{"formula": "chalcopyrite-type CuPN2", "case": "uniaxially strained by -2.4% along [001]", "xc": "r²SCAN", "static relative permittivity": 10.3}
{"formula": "aluminium antimonate (AlSbO4)", "sg": "P2/c", "case": "at the lattice parameters of AlVO4", "experiment": "unstrained AlSbO4 (P42/mnm): static permittivity 6.3 (ceramic, at 4 GHz)", "xc": "r²SCAN", "static relative permittivity": 9.9}
{"formula": "Ga2Al2S2TeSe3", "sg": "P1", "xc": "GGA-PBEsol", "static relative permittivity": 10.5}
{"formula": "Rb2AuCuSe2", "sg": "C2/m", "case": "uniaxially strained by +1% along [001]", "xc": "r²SCAN", "static relative permittivity": 7.3}
{"formula": "Cs2AgAs", "sg": "Cmcm", "case": "+1.5% (001) biaxial strain", "xc": "GGA-PBEsol", "remark": "doubtful", "static relative permittivity": 13.2}
{"formula": "Al4Si4AsP3", "sg": "Cm", "xc": "GGA-PBEsol", "remark": "doubtful", "static relative permittivity": 11.9}
{"formula": "silicon dioxide (SiO2)", "sg": "Cc", "case": "+1.6% (010) biaxial strain", "experiment": "unstrained SiO2 (amorphous, fused quartz): static permittivity 3.9 (at 1 MHz)", "xc": "r²SCAN+D4", "static relative permittivity": 3.8}
{"formula": "La5NaS8", "sg": "I-4", "xc": "r²SCAN", "static relative permittivity": 20.5}
{"formula": "CsRbHgGeSe4", "sg": "I222", "xc": "GGA-PBEsol", "static relative permittivity": 10.4}
{"formula": "InGaSe3", "sg": "Cc", "xc": "GGA-PBEsol", "remark": "doubtful", "static relative permittivity": 13.2}
{"formula": "SrCaCl4", "sg": "P4/mmm", "case": "superlattice with a 1 + 1 repeat", "xc": "GGA-PBEsol", "static relative permittivity": 9.2}
{"formula": "RbKAuAs", "sg": "P21/m", "xc": "r²SCAN", "remark": "doubtful", "static relative permittivity": 11.3}
{"formula": "NaBeP", "sg": "P4/nmm", "xc": "GGA-PBEsol", "static relative permittivity": 12.6}
{"formula": "silver aluminum oxide (AgAlO2)", "sg": "P6_3/mmc", "case": "+0.75% (11-20) biaxial strain", "xc": "GAM", "static relative permittivity": 11.2}
{"formula": "cubic zinc telluride", "case": "[001], [110] shear strain component = +1.5%", "experiment": "unstrained ZnTe (F-43m): static permittivity 10.1", "xc": "GGA-PBEsol", "remark": "doubtful", "static relative permittivity": 11.5}
{"formula": "BeCd4S5", "sg": "I-4m2", "xc": "GGA-PBEsol", "remark": "doubtful", "static relative permittivity": 9.9}
{"formula": "CsK3H4", "sg": "I4/mmm", "xc": "GGA-PBEsol", "static relative permittivity": 12.1}
{"formula": "wurtzite-derived Mg2PN3", "case": "+2% (100) biaxial strain", "xc": "r²SCAN+D4", "static relative permittivity": 9.3}
{"formula": "Cs4TlBr5", "sg": "I4", "xc": "r²SCAN", "static relative permittivity": 7.6}
{"formula": "AgBr", "sg": "P42/mnm", "experiment": "AgBr (Fm-3m): static permittivity 13.1 (at 2 MHz)", "xc": "GGA-PBEsol", "remark": "doubtful", "static relative permittivity": 6.8}
{"formula": "CsRbNaIrCl6", "sg": "F-43m", "xc": "r²SCAN", "static relative permittivity": 6.7}
{"formula": "CdMgSSe", "sg": "Cm", "xc": "r²SCAN", "static relative permittivity": 7.9}
{"formula": "Pt2Br5ClI2", "sg": "Cm", "xc": "r²SCAN+D3(BJ)", "remark": "doubtful", "static relative permittivity": 13.1}
{"formula": "Ba5P4", "sg": "Cmce", "xc": "r²SCAN", "static relative permittivity": 23.7}